How well do first-principles methods describe C2H5CuINS (P31c)?

Volume
- experiment: 14.87 Å³/atom (296 K, diffraction)
- calculated, r²SCAN+rVV10: 14.2 Å³/atom